First-principles data

Li₂MoO₆Ti (P4/mmm); GGA-PBE; volume: 11.5 Å³/atom
SeSn₂Te (P4/mmm), under an applied pressure of 1.5 GPa; r²SCAN; volume: 29.1 Å³/atom
LaLuMgO₄ (I4mm), under an applied pressure of 1.5 GPa; GGA-PBEsol; volume: 12.3 Å³/atom
AsBiSb₆Se₁₂ (Pm), (001)-plane biaxial strain: +1%; PBE+D3(BJ); volume: 26.3 Å³/atom
C₂Ge₃Si₃ (Cm); PET-OMAD-S (machine-learned potential); volume: 15.6 Å³/atom
Ga3Al3As5Sb (Cm), +2% biaxial strain in the (001) plane; PBE+D3(BJ); volume: 24.7 Å³/atom
diniobium pentoxide (Nb₂O₅) (Pmm2), (010)-plane biaxial strain: -1%; SevenNet-0 (machine-learned potential); volume: 12.9 Å³/atom; vs expt.: unstrained Nb2O5 (C2/c): volume = 11.91 Å³/atom (diffraction)
AuCl₂Li (Amm2); GGA-PBEsol; volume: 20.1 Å³/atom
AgCu₅Sn₂ (Pm), (001)-plane biaxial strain: +1%; SevenNet-0 (machine-learned potential); volume: 15.4 Å³/atom
3C-aluminium nitride; PET-MAD-S 1.6+D3(BJ) (machine-learned potential); volume: 10.3 Å³/atom; vs expt.: AlN (P63mc): volume = 10.43 Å³/atom (diffraction)
Mg4ZnO5 (I4/m), +2% biaxial strain in the (001) plane; PET-OMAD-S (machine-learned potential); volume: 9.7 Å³/atom
TlInBi2F8 (Cm), +1% uniaxial strain along [100]; GGA-PBE; volume: 22.4 Å³/atom
O₆SnSr₂Ti (Fm3̄m), (110)-plane biaxial strain: +1%; PET-MAD-S 1.6+D3(BJ) (machine-learned potential); volume: 12.7 Å³/atom
β-quartz silicon(IV) oxide, (101̄0)-plane biaxial strain: +3%; GGA-PBE; volume: 14.4 Å³/atom; vs expt.: unstrained SiO2 (P6222): volume = 13.23 Å³/atom (diffraction)
NbMoAl10 (R-3); SevenNet-0 (machine-learned potential); volume: 15.8 Å³/atom
MnFePd6 (P4/mmm), +0.75% biaxial strain in the (001) plane; PET-OMat-S (machine-learned potential); volume: 15.0 Å³/atom
Ga₄P (P4̄3m); LDA; volume: 19.3 Å³/atom
zinc-blende GeSn, under an applied pressure of 4 GPa; r²SCAN; volume: 27.0 Å³/atom
Cu3Co5 (Pmm2); EAM (force field); volume: 11.4 Å³/atom
TiTaNbC3 (I4mm); LDA; volume: 10.5 Å³/atom
Ba₂O₆SnTi (Pmm2), (001)-plane biaxial strain: +0.75%; rigid-ion Morse (force field) (remark: doubtful); volume: 13.6 Å³/atom
V2NbTa2C5 (Immm), -1.2% uniaxial strain along [010]; GGA-PBE; volume: 10.4 Å³/atom
A15 GaMo₃; PET-MAD-S 1.6 (machine-learned potential); volume: 15.1 Å³/atom; vs expt.: volume = 15.05 Å³/atom (35 K, diffraction)
B₄C₄MgPb (P2/m); GGA-PBE; volume: 11.2 Å³/atom